BaSeF (C2/m, monoclinic), at 300 K by r2SCAN+rVV10 -> phonon thermal conductivity 2.6 W m⁻¹ K⁻¹, isotopically pure lattice thermal conductivity 2.7 W m⁻¹ K⁻¹, lattice thermal conductivity at a crystallite size of 100 nm 2.0 W m⁻¹ K⁻¹, lattice component of thermal diffusivity 1.6 mm²/s, volumetric heat capacity at constant volume 1.63 MJ/(m³ K), heat-capacity-weighted anharmonic phonon linewidth as a percentage of frequency 2.2
Sr<sub>3</sub>GeO<sub>5</sub> (P4/ncc, tetragonal), at 600 K by DFT-r2SCAN -> phonon thermal conductivity 1.4 W m⁻¹ K⁻¹, isotopically pure lattice thermal conductivity 1.4 W m⁻¹ K⁻¹, lattice thermal conductivity at a crystallite size of 100 nm 1.4 W m⁻¹ K⁻¹, lattice component of thermal diffusivity 0.57 mm²/s, volumetric heat capacity at constant volume 2.53 MJ/(m³ K), heat-capacity-weighted anharmonic phonon linewidth as a percentage of frequency 8.0
GaS (P-6m2), at 300 K by r2SCAN+rVV10 -> lattice thermal conductivity (κ<sub>l</sub>) along [100] 41 W m⁻¹ K⁻¹, b-direction phonon thermal conductivity k<sub>ph</sub> 41 W m⁻¹ K⁻¹, κ<sub>ph</sub> ∥ c 2.3 W m⁻¹ K⁻¹ [lab value: GaS (P63/mmc): thermal conductivity 10 W/(m K) (single crystal, in the basal plane, 295 K, steady-state heat flow)]
barium orthovanadate (R-3m, rhombohedral), at 300 K by DFT-r2SCAN -> lattice thermal conductivity (κ<sub>l</sub>) along [100] 0.97 W m⁻¹ K⁻¹, b-direction phonon thermal conductivity k<sub>ph</sub> 0.97 W m⁻¹ K⁻¹, κ<sub>ph</sub> ∥ c 1.1 W m⁻¹ K⁻¹
PdNb<sub>2</sub>Se<sub>2</sub>S<sub>4</sub> (C2/m, monoclinic), at 300 K by r2SCAN+rVV10 -> lattice thermal conductivity (κ<sub>l</sub>) along [100] 2.7 W m⁻¹ K⁻¹, b-direction phonon thermal conductivity k<sub>ph</sub> 28 W m⁻¹ K⁻¹, κ<sub>ph</sub> ∥ c 12 W m⁻¹ K⁻¹
Sr3CoInO6 (R-3c), at 600 K by r2SCAN+U -> phonon thermal conductivity 3.5 W m⁻¹ K⁻¹, isotopically pure lattice thermal conductivity 3.5 W m⁻¹ K⁻¹, lattice thermal conductivity at a crystallite size of 100 nm 2.8 W m⁻¹ K⁻¹, lattice component of thermal diffusivity 1.2 mm²/s, volumetric heat capacity at constant volume 2.94 MJ/(m³ K), heat-capacity-weighted anharmonic phonon linewidth as a percentage of frequency 3.7
ordered Ga<sub>0.5</sub>Al<sub>0.5</sub>P (R3m, rhombohedral), at 600 K by DFT-r2SCAN -> phonon thermal conductivity 24 W m⁻¹ K⁻¹, isotopically pure lattice thermal conductivity 24 W m⁻¹ K⁻¹, lattice thermal conductivity at a crystallite size of 100 nm 11 W m⁻¹ K⁻¹, lattice component of thermal diffusivity 12 mm²/s, volumetric heat capacity at constant volume 1.94 MJ/(m³ K), heat-capacity-weighted anharmonic phonon linewidth as a percentage of frequency 1.1
Li3MnO4 (Pmn21), at 300 K by r2SCAN+U -> lattice thermal conductivity (κ<sub>l</sub>) along [100] 15 W m⁻¹ K⁻¹, b-direction phonon thermal conductivity k<sub>ph</sub> 12 W m⁻¹ K⁻¹, κ<sub>ph</sub> ∥ c 19 W m⁻¹ K⁻¹
9R-BaMnO3 (R-3m), at 300 K by r2SCAN+U -> phonon thermal conductivity 6.3 W m⁻¹ K⁻¹, isotopically pure lattice thermal conductivity 6.3 W m⁻¹ K⁻¹, lattice thermal conductivity at a crystallite size of 100 nm 4.4 W m⁻¹ K⁻¹, lattice component of thermal diffusivity 2.5 mm²/s, volumetric heat capacity at constant volume 2.50 MJ/(m³ K), heat-capacity-weighted anharmonic phonon linewidth as a percentage of frequency 1.4
ZrSmF<sub>7</sub> (P2<sub>1</sub>, monoclinic), at 300 K by DFT-r2SCAN -> phonon thermal conductivity 1.0 W m⁻¹ K⁻¹, isotopically pure lattice thermal conductivity 1.0 W m⁻¹ K⁻¹, lattice thermal conductivity at a crystallite size of 100 nm 0.98 W m⁻¹ K⁻¹, lattice component of thermal diffusivity 0.45 mm²/s, volumetric heat capacity at constant volume 2.20 MJ/(m³ K), heat-capacity-weighted anharmonic phonon linewidth as a percentage of frequency 7.9
ordered In<sub>2.5</sub>Ga<sub>0.5</sub>S<sub>4</sub> (I-4, tetragonal), at 300 K by DFT-r2SCAN (remark: metallic, and in good metals electrons carry most of the heat; the lattice part leaves out scattering by electrons, so may be too high) -> lattice thermal conductivity (κ<sub>l</sub>) along [100] 0.63 W m⁻¹ K⁻¹, b-direction phonon thermal conductivity k<sub>ph</sub> 0.63 W m⁻¹ K⁻¹, κ<sub>ph</sub> ∥ c 0.49 W m⁻¹ K⁻¹
YAlO3 (Pnma), at 600 K by DFT-r2SCAN -> phonon thermal conductivity 5.6 W m⁻¹ K⁻¹, isotopically pure lattice thermal conductivity 5.6 W m⁻¹ K⁻¹, lattice thermal conductivity at a crystallite size of 100 nm 4.3 W m⁻¹ K⁻¹, lattice component of thermal diffusivity 1.5 mm²/s, volumetric heat capacity at constant volume 3.72 MJ/(m³ K), heat-capacity-weighted anharmonic phonon linewidth as a percentage of frequency 3.4
WNi<sub>2</sub>Se<sub>4</sub> (I-42m, tetragonal), at 600 K by r2SCAN+rVV10 -> phonon thermal conductivity 1.6 W m⁻¹ K⁻¹, isotopically pure lattice thermal conductivity 1.7 W m⁻¹ K⁻¹, lattice thermal conductivity at a crystallite size of 100 nm 1.3 W m⁻¹ K⁻¹, lattice component of thermal diffusivity 0.91 mm²/s, volumetric heat capacity at constant volume 1.80 MJ/(m³ K), heat-capacity-weighted anharmonic phonon linewidth as a percentage of frequency 3.4
MnCa<sub>5</sub>Se<sub>6</sub> (C2/m, monoclinic), at 600 K by r2SCAN+rVV10 -> lattice thermal conductivity (κ<sub>l</sub>) along [100] 2.1 W m⁻¹ K⁻¹, b-direction phonon thermal conductivity k<sub>ph</sub> 2.1 W m⁻¹ K⁻¹, κ<sub>ph</sub> ∥ c 2.2 W m⁻¹ K⁻¹
Li3AlSiO5 (Pna21), at 600 K by DFT-r2SCAN -> lattice thermal conductivity (κ<sub>l</sub>) along [100] 6.3 W m⁻¹ K⁻¹, b-direction phonon thermal conductivity k<sub>ph</sub> 5.5 W m⁻¹ K⁻¹, κ<sub>ph</sub> ∥ c 8.3 W m⁻¹ K⁻¹
ErKS<sub>2</sub> (R-3m, rhombohedral), at 300 K by r2SCAN+rVV10 -> lattice thermal conductivity (κ<sub>l</sub>) along [100] 6.5 W m⁻¹ K⁻¹, b-direction phonon thermal conductivity k<sub>ph</sub> 6.5 W m⁻¹ K⁻¹, κ<sub>ph</sub> ∥ c 3.3 W m⁻¹ K⁻¹
Sr2SnO2S2 (C2/m), at 300 K by DFT-r2SCAN -> lattice thermal conductivity (κ<sub>l</sub>) along [100] 3.5 W m⁻¹ K⁻¹, b-direction phonon thermal conductivity k<sub>ph</sub> 4.3 W m⁻¹ K⁻¹, κ<sub>ph</sub> ∥ c 3.3 W m⁻¹ K⁻¹
KMnBr3 (Pnma), at 300 K by r2SCAN+U+rVV10 -> lattice thermal conductivity (κ<sub>l</sub>) along [100] 0.64 W m⁻¹ K⁻¹, b-direction phonon thermal conductivity k<sub>ph</sub> 1.4 W m⁻¹ K⁻¹, κ<sub>ph</sub> ∥ c 0.56 W m⁻¹ K⁻¹
Cu3NbTe2S2 (Cmm2), at 600 K by DFT-r2SCAN -> lattice thermal conductivity (κ<sub>l</sub>) along [100] 2.5 W m⁻¹ K⁻¹, b-direction phonon thermal conductivity k<sub>ph</sub> 2.4 W m⁻¹ K⁻¹, κ<sub>ph</sub> ∥ c 2.2 W m⁻¹ K⁻¹
Ni3(AsO4)2 (P-1), at 600 K by r2SCAN+U -> phonon thermal conductivity 2.5 W m⁻¹ K⁻¹, isotopically pure lattice thermal conductivity 2.6 W m⁻¹ K⁻¹, lattice thermal conductivity at a crystallite size of 100 nm 2.3 W m⁻¹ K⁻¹, lattice component of thermal diffusivity 0.73 mm²/s, volumetric heat capacity at constant volume 3.51 MJ/(m³ K), heat-capacity-weighted anharmonic phonon linewidth as a percentage of frequency 5.3
ordered SnSe<sub>0.25</sub>S<sub>0.75</sub> (Pm, monoclinic), at 300 K by r2SCAN+rVV10 -> phonon thermal conductivity 1.9 W m⁻¹ K⁻¹, isotopically pure lattice thermal conductivity 2.0 W m⁻¹ K⁻¹, lattice thermal conductivity at a crystallite size of 100 nm 1.5 W m⁻¹ K⁻¹, lattice component of thermal diffusivity 1.2 mm²/s, volumetric heat capacity at constant volume 1.57 MJ/(m³ K), heat-capacity-weighted anharmonic phonon linewidth as a percentage of frequency 2.2
gadolinium scandate (Pnma, orthorhombic), at 300 K by DFT-r2SCAN -> phonon thermal conductivity 4.0 W m⁻¹ K⁻¹, isotopically pure lattice thermal conductivity 4.0 W m⁻¹ K⁻¹, lattice thermal conductivity at a crystallite size of 100 nm 2.7 W m⁻¹ K⁻¹, lattice component of thermal diffusivity 1.5 mm²/s, volumetric heat capacity at constant volume 2.65 MJ/(m³ K), heat-capacity-weighted anharmonic phonon linewidth as a percentage of frequency 2.9 [lab value: thermal conductivity 3.5 W/(m K) (350 K, 3-omega)]
TaRhO<sub>4</sub> (I4<sub>1</sub>md, tetragonal), at 300 K by DFT-r2SCAN -> lattice thermal conductivity (κ<sub>l</sub>) along [100] 15 W m⁻¹ K⁻¹, b-direction phonon thermal conductivity k<sub>ph</sub> 15 W m⁻¹ K⁻¹, κ<sub>ph</sub> ∥ c 16 W m⁻¹ K⁻¹
CuInGeSe4 (I-4), at 600 K by r2SCAN+rVV10 -> lattice thermal conductivity (κ<sub>l</sub>) along [100] 1.8 W m⁻¹ K⁻¹, b-direction phonon thermal conductivity k<sub>ph</sub> 1.8 W m⁻¹ K⁻¹, κ<sub>ph</sub> ∥ c 2.8 W m⁻¹ K⁻¹
Ni<sub>2</sub>ZnF<sub>6</sub> (P4<sub>2</sub>/mnm, tetragonal), at 300 K by r2SCAN+U -> phonon thermal conductivity 11 W m⁻¹ K⁻¹, isotopically pure lattice thermal conductivity 11 W m⁻¹ K⁻¹, lattice thermal conductivity at a crystallite size of 100 nm 7.9 W m⁻¹ K⁻¹, lattice component of thermal diffusivity 3.5 mm²/s, volumetric heat capacity at constant volume 3.11 MJ/(m³ K), heat-capacity-weighted anharmonic phonon linewidth as a percentage of frequency 1.8
La2CoGeO6 (P21/c), at 300 K by r2SCAN+U -> lattice thermal conductivity (κ<sub>l</sub>) along [100] 4.8 W m⁻¹ K⁻¹, b-direction phonon thermal conductivity k<sub>ph</sub> 3.9 W m⁻¹ K⁻¹, κ<sub>ph</sub> ∥ c 4.3 W m⁻¹ K⁻¹
tungsten(VI) oxytetrachloride (I4, tetragonal), at 300 K by r2SCAN+rVV10 -> phonon thermal conductivity 2.0 W m⁻¹ K⁻¹, isotopically pure lattice thermal conductivity 2.0 W m⁻¹ K⁻¹, lattice thermal conductivity at a crystallite size of 100 nm 1.7 W m⁻¹ K⁻¹, lattice component of thermal diffusivity 1.3 mm²/s, volumetric heat capacity at constant volume 1.56 MJ/(m³ K), heat-capacity-weighted anharmonic phonon linewidth as a percentage of frequency 3.6
strontium molybdate (P2<sub>1</sub>/c, monoclinic), at 300 K by DFT-r2SCAN -> lattice thermal conductivity (κ<sub>l</sub>) along [100] 0.95 W m⁻¹ K⁻¹, b-direction phonon thermal conductivity k<sub>ph</sub> 0.99 W m⁻¹ K⁻¹, κ<sub>ph</sub> ∥ c 1.0 W m⁻¹ K⁻¹ [lab value: SrMoO4 (I41/a): thermal conductivity 4.04 W/(m K) (in the basal plane, 295 K, quoted from Flournoy and Brixner 1965); SrMoO4 (tetragonal, I41/a): thermal conductivity 4.2 W/(m K) (single crystal, along c, 300 K)]
B20-type manganese monogermanide, at 600 K by DFT-r2SCAN (remark: metallic, and in good metals electrons carry most of the heat; the lattice part leaves out scattering by electrons, so may be too high) -> phonon thermal conductivity 1.8 W m⁻¹ K⁻¹, isotopically pure lattice thermal conductivity 1.8 W m⁻¹ K⁻¹, lattice thermal conductivity at a crystallite size of 100 nm 1.5 W m⁻¹ K⁻¹, lattice component of thermal diffusivity 0.64 mm²/s, volumetric heat capacity at constant volume 2.85 MJ/(m³ K), heat-capacity-weighted anharmonic phonon linewidth as a percentage of frequency 4.5
SnMn<sub>2</sub>CaO<sub>6</sub> (R3, rhombohedral), at 600 K by r2SCAN+U -> lattice thermal conductivity (κ<sub>l</sub>) along [100] 4.0 W m⁻¹ K⁻¹, b-direction phonon thermal conductivity k<sub>ph</sub> 4.0 W m⁻¹ K⁻¹, κ<sub>ph</sub> ∥ c 2.9 W m⁻¹ K⁻¹
SnMgAg<sub>2</sub>Te<sub>4</sub> (I-4, tetragonal), at 300 K by r2SCAN+rVV10 -> phonon thermal conductivity 1.1 W m⁻¹ K⁻¹, isotopically pure lattice thermal conductivity 1.1 W m⁻¹ K⁻¹, lattice thermal conductivity at a crystallite size of 100 nm 0.66 W m⁻¹ K⁻¹, lattice component of thermal diffusivity 0.87 mm²/s, volumetric heat capacity at constant volume 1.21 MJ/(m³ K), heat-capacity-weighted anharmonic phonon linewidth as a percentage of frequency 4.8
inverse spinel zinc orthostannate (Imma, orthorhombic), at 300 K by DFT-r2SCAN -> phonon thermal conductivity 13 W m⁻¹ K⁻¹, isotopically pure lattice thermal conductivity 13 W m⁻¹ K⁻¹, lattice thermal conductivity at a crystallite size of 100 nm 6.2 W m⁻¹ K⁻¹, lattice component of thermal diffusivity 4.5 mm²/s, volumetric heat capacity at constant volume 2.82 MJ/(m³ K), heat-capacity-weighted anharmonic phonon linewidth as a percentage of frequency 2.2